formula  space group  case  method  remark  result  observed
trigonal ZnSbAs  P3m1, #156  -  DFT (PBEsol)  -  V/N 20.9 Å³ per atom  -
monoclinic CoTi2Se4  C2/m, #12  -  PBEsol+SOC  -  total magnetic moment per atom 0.06 μB per atom  -
orthorhombic VRuCoNi  Pmmm, #47  -  PBEsol+DMFT  -  largest paramagnetic-state d-shell local moment at long times 0.433 Bohr magnetons; largest instantaneous d-electron local moment 1.834 Bohr magnetons; m*/m_band 1.563  -
trigonal ZrMo2SiC4  P3m1, #156  +1% (11-20) biaxial strain  r2SCAN meta-GGA  -  V/N 13.1 Å³ per atom  -
hexagonal dicobalt silicide  P6_3/mmc, #194  -  WC  doubtful: it includes the strain energy of another functional's geometry  E_f -0.40 eV atom⁻¹  Co2Si (Co2Si type, orthorhombic, Pnma): formation enthalpy -27.6 kcal/mol, or -0.399 eV/atom
cubic magnesium iron hydride  Fm-3m, #225  -  DFT (PBEsol)  -  V/N 7.1 Å³ per atom  volume 7.38 Å³/atom (diffraction)
triclinic GaB4As3PSb  P1, #1  at 3 gigapascals  mTASK  -  computed lowest direct bandgap 2.310 eV  -
half-Heusler TiNiPb  -  -  EAM (force field)  -  polycrystalline longitudinal elastic wave velocity vl 3.490 km/s; transverse acoustic velocity vT in polycrystalline form 0.975 km/s; elastic Debye temperature θD 117.9 K  -